* ZrGe₂SiO₈ [C2, No. 5]: DFT-PBE average volume per atom 17.6 Å³/atom
* ordered Hg₀.₅Zn₀.₅S [R3m, No. 160]: DFT-PBE average volume per atom 23.4 Å³/atom
* RbScO₂ [P6₃/mmc, No. 194]: DFT-PBE average volume per atom 15.0 Å³/atom; vs experiment: volume 14.63 Å³/atom (diffraction)
* WMoSe6 [Pmma], at 1 GPa: MACE-MPA-0+D3(BJ) (machine-learned potential) average volume per atom 31.5 Å³/atom
* AuAl [R-3m, No. 166]: MACE-MPA-0 (machine-learned potential) average volume per atom 17.5 Å³/atom
* Ru₂PtNi [P4/mmm, No. 123]: RPBE average volume per atom 13.9 Å³/atom
* AlPO4 [P63mc], -1.2% biaxial strain in the (0001) plane: PBE+D4 average volume per atom 17.7 Å³/atom; vs experiment: unstrained AlPO4 (P3121): volume 12.89 Å³/atom (diffraction)
* ordered CuCl₀.₈Br₀.₂ [I4/mmm, No. 139]: DFT-r2SCAN average volume per atom 17.0 Å³/atom